Calculated properties

Compound & Space group & Case & observed & Functional & Remark & V/N [Å^3/atom] \\
\hline
Cs2Sr2AsSb & P4mm & - & - & LDA & - & 41 \\
Si$_3$Ge$_4$ & C2/m & P = 4 GPa & - & GFN1-xTB (tight binding) & - & 22 \\
Na$_2$ZrTeO$_6$ & R$\bar{3}$ & - & - & PBEsol & - & 12 \\
In$_2$Al$_2$Ga$_2$Te$_5$Se & Cm & uniaxial strain ε = +1.5% along [010] & - & rev-vdW-DF2 & - & 32 \\
Cs$_2$LiYI$_6$ & Fm$\bar{3}$m & uniaxial strain ε = +1% along [110] & - & MS-PBEl & - & 47 \\
RuPd$_5$ & C2/m & uniaxial strain ε = +0.8% along [100] & - & r²SCAN & - & 15 \\
Mg$_2$Al$_2$S$_3$Te$_2$ & P$\bar{3}$m1 & - & - & LDA & - & 23 \\
cubic perovskite BaNbO$_3$ & Pm$\bar{3}$m & - & volume 13.18 Å³/atom (diffraction) & SevenNet-l3i5 (machine-learned potential) & - & 14 \\
ScZrP2 & R-3m & +1.2% uniaxial strain along [0001] & - & SG4 & - & 18 \\
Ag5Zn2 & I4/mmm & - & - & HSE06 & - & 17 \\
RuAl$_2$B$_2$ & P4/mbm & - & - & SevenNet-0 (machine-learned potential) & - & 10 \\
Rb$_4$Mg$_2$SnSi & Amm2 & - & - & WC & - & 39 \\
Ag$_2$PtF$_6$ & P$\bar{3}$m1 & - & - & LDA & - & 12 \\
Co3PtGe4 & C2/m & - & - & SevenNet-0 (machine-learned potential) & - & 14 \\
Y$_3$Cu$_2$Pd$_2$Ga$_4$ & Cm & +3% (001) biaxial strain & - & r²SCAN & - & 19 \\
Ni$_7$Al & Fm$\bar{3}$m & - & - & OFR2 & - & 11 \\
Ba$_3$HfTi$_2$O$_9$ & Amm2 & -1.5% (010) biaxial strain & - & PBEsol & - & 13 \\
silver aluminum telluride & I$\bar{4}$2d & +1.5% (100) biaxial strain & unstrained AgAlTe2 (I-42d): volume 29.31 Å³/atom (diffraction) & r²SCAN & - & 31 \\
RbInI$_4$O$_{12}$ & C2 & +0.5% (001) biaxial strain & - & PBEsol & - & 17 \\
BaIrGeO6 & P312 & +1% biaxial strain in the (0001) plane & - & r²SCAN & - & 15 \\
Pt$_5$Se$_6$Te$_4$ & P$\bar{3}$m1 & - & - & rVV10 & - & 24 \\
CaInPb & P6$_3$/mmc & P = 2 GPa & - & HSE06 & - & 27 \\
Mn$_4$FeGe & Cmmm & - & - & PBEsol & doubtful & 11 \\
LuCuP2Se6 & P-31c & - & - & rev-vdW-DF2 & - & 24 \\